{"compound": "LiTiSi2O6 clinopyroxene", "space_group": "C2/c", "method": "r2SCAN+U", "remark": "has imaginary modes; without LO-TO splitting", "highest zone-center phonon frequency [cm⁻¹]": 1093}
{"compound": "MgZr3N", "space_group": "Pm-3m", "method": "DFT-r2SCAN", "remark": "without LO-TO splitting", "highest zone-center phonon frequency [cm⁻¹]": 517}
{"compound": "rhombohedral bismuth triiodide", "method": "r2SCAN+rVV10", "remark": "without LO-TO splitting", "highest zone-center phonon frequency [cm⁻¹]": 139}
{"compound": "CoFeAlO4", "space_group": "P4122", "method": "r2SCAN+U", "remark": "without LO-TO splitting", "highest zone-center phonon frequency [cm⁻¹]": 718}
{"compound": "Sr2TaMoO6", "space_group": "Fm-3m", "method": "r2SCAN+U", "remark": "has imaginary modes; without LO-TO splitting", "highest zone-center phonon frequency [cm⁻¹]": 866}
{"compound": "2H-indium arsenide", "experimental value": "InAs (P63mc): highest zone-centre phonon = 217.2 cm⁻¹ (nanostructure, 78 K, Raman scattering)", "method": "r2SCAN+rVV10", "remark": "without LO-TO splitting", "highest zone-center phonon frequency [cm⁻¹]": 215}
{"compound": "MgBeSn2As4", "space_group": "I-4", "method": "r2SCAN+rVV10", "remark": "without LO-TO splitting", "highest zone-center phonon frequency [cm⁻¹]": 488}
{"compound": "SrHf4(AsO4)6", "space_group": "R-3", "method": "DFT-r2SCAN", "remark": "without LO-TO splitting", "highest zone-center phonon frequency [cm⁻¹]": 1008}
{"compound": "WMoSeS3", "space_group": "P-6m2", "method": "r2SCAN+rVV10", "remark": "without LO-TO splitting", "highest zone-center phonon frequency [cm⁻¹]": 468}
{"compound": "PbErCuSe3", "space_group": "Pnma", "method": "DFT-r2SCAN", "remark": "without LO-TO splitting", "highest zone-center phonon frequency [cm⁻¹]": 203}
{"compound": "TaIrSe4", "space_group": "Cm", "method": "r2SCAN+rVV10", "remark": "without LO-TO splitting", "highest zone-center phonon frequency [cm⁻¹]": 290}
{"compound": "Ti6Co16Si7", "space_group": "Fm-3m", "method": "DFT-r2SCAN", "remark": "without LO-TO splitting", "highest zone-center phonon frequency [cm⁻¹]": 505}
{"compound": "Mg5VO6", "space_group": "C2/m", "method": "r2SCAN+U", "remark": "without LO-TO splitting", "highest zone-center phonon frequency [cm⁻¹]": 586}
{"compound": "Ba3Pt2O9", "space_group": "R-3c", "method": "DFT-r2SCAN", "remark": "without LO-TO splitting", "highest zone-center phonon frequency [cm⁻¹]": 664}
{"compound": "Y3NiAlS7", "space_group": "P63", "method": "DFT-r2SCAN", "remark": "without LO-TO splitting", "highest zone-center phonon frequency [cm⁻¹]": 487}
{"compound": "SrLu2O4", "space_group": "Pnma", "method": "DFT-r2SCAN", "remark": "without LO-TO splitting", "highest zone-center phonon frequency [cm⁻¹]": 621}
{"compound": "TiAl3-type Pd3In", "space_group": "I4/mmm", "method": "DFT-r2SCAN", "remark": "without LO-TO splitting", "highest zone-center phonon frequency [cm⁻¹]": 199}
{"compound": "calcium peroxide", "space_group": "Pna21", "method": "DFT-r2SCAN", "remark": "without LO-TO splitting", "highest zone-center phonon frequency [cm⁻¹]": 888}
{"compound": "M'-type gadolinium tantalate", "method": "DFT-PBEsol", "remark": "without LO-TO splitting", "highest zone-center phonon frequency [cm⁻¹]": 792}
{"compound": "dicalcium ruthenate", "space_group": "Pbca", "method": "PBEsol+U", "remark": "without LO-TO splitting", "highest zone-center phonon frequency [cm⁻¹]": 678}
{"compound": "Cu2SO4", "space_group": "C2/c", "method": "DFT-r2SCAN", "remark": "without LO-TO splitting", "highest zone-center phonon frequency [cm⁻¹]": 1125}
{"compound": "strontium zinc oxysulfide", "space_group": "P63mc", "method": "DFT-r2SCAN", "remark": "without LO-TO splitting", "highest zone-center phonon frequency [cm⁻¹]": 618}
{"compound": "PbZnF6", "space_group": "R-3", "method": "DFT-r2SCAN", "remark": "without LO-TO splitting", "highest zone-center phonon frequency [cm⁻¹]": 544}
{"compound": "ThPtSn", "space_group": "F-43m", "method": "DFT-r2SCAN", "remark": "without LO-TO splitting", "highest zone-center phonon frequency [cm⁻¹]": 142}
{"compound": "KTcCl3", "space_group": "C2/c", "method": "r2SCAN+rVV10", "remark": "without LO-TO splitting", "highest zone-center phonon frequency [cm⁻¹]": 401}
{"compound": "CuGaGeTe4", "space_group": "I-4", "method": "r2SCAN+rVV10", "remark": "without LO-TO splitting", "highest zone-center phonon frequency [cm⁻¹]": 229}
{"compound": "SrO3", "space_group": "Aea2", "method": "DFT-r2SCAN", "remark": "without LO-TO splitting", "highest zone-center phonon frequency [cm⁻¹]": 917}
{"compound": "KTbP4O12", "space_group": "P21", "method": "DFT-r2SCAN", "remark": "without LO-TO splitting", "highest zone-center phonon frequency [cm⁻¹]": 1336}
{"compound": "Ba6Ru2ON6", "space_group": "R-3", "method": "DFT-r2SCAN", "remark": "without LO-TO splitting", "highest zone-center phonon frequency [cm⁻¹]": 764}
{"compound": "FeZrCl6", "space_group": "C2/c", "method": "r2SCAN+U+rVV10", "remark": "has imaginary modes; without LO-TO splitting", "highest zone-center phonon frequency [cm⁻¹]": 358}
{"compound": "LaSiTe3", "space_group": "P21/c", "method": "r2SCAN+rVV10", "remark": "without LO-TO splitting", "highest zone-center phonon frequency [cm⁻¹]": 493}
{"compound": "Ge2VO6", "space_group": "C2/c", "method": "r2SCAN+U", "remark": "has imaginary modes; without LO-TO splitting", "highest zone-center phonon frequency [cm⁻¹]": 984}